DFT results

Calculations on hexagonal NbNaSe2 (P63/mmc) with optB88-vdW yield a volume of 20.9 Å³ per atom. Measurements on it find a volume of 20.10 Å³/atom (diffraction).
With LDA, we obtain for cubic InRbCs2F6 (Fm-3m) a volume of 19.7 Å³ per atom.
Calculations on LiCuVF6 (P321) with PBE+U yield a volume of 11.2 Å³ per atom.
Calculations on Li3CaMnP3 (R-3) with GGA-PBE yield a volume of 18.2 Å³ per atom.
With SevenNet-0+D3(BJ) (machine-learned potential), we obtain for La4AgGaO8 (C2/m) a volume of 14.7 Å³ per atom.
With SCAN, we obtain for orthorhombic PtIrMoW (Pmm2) a volume of 14.5 Å³ per atom.
With PET-OMat-S+D3(BJ) (machine-learned potential), we obtain for orthorhombic BaI2 (barium diiodide) (Pnma) a volume of 41.6 Å³ per atom. In experiments on it, the volume is 42.18 Å³/atom (diffraction).
Calculations on monoclinic GeSi2 (C2/m) (-1.5% biaxial strain in the (001) plane) with PET-MAD-S 1.6 (machine-learned potential) yield a volume of 20.5 Å³ per atom.
Calculations on tetragonal ordered Hf0.5Zr0.5Se2 (I41/a) with SevenNet-0+D3(BJ) (machine-learned potential) yield a volume of 23.0 Å³ per atom.
Calculations on tetragonal Ni3Co3Fe2 (P-4m2) (-0.8% biaxial strain in the (001) plane) with GGA-PBE yield a volume of 11.0 Å³ per atom.
Calculations on cubic perovskite sodium magnesium trifluoride with PET-MAD-S 1.6+D3(BJ) (machine-learned potential) yield a volume of 11.6 Å³ per atom. Measurements on NaMgF3 (Pnma) find a volume of 11.21 Å³/atom (200 K, diffraction).
Calculations on tetragonal BiScO3 (bismuth scandium oxide) (P4mm) (at 2 GPa) with rev-vdW-DF2 yield a volume of 14.2 Å³ per atom. As measured, BiScO3 (C2) at ambient pressure has a volume of 13.73 Å³/atom (diffraction).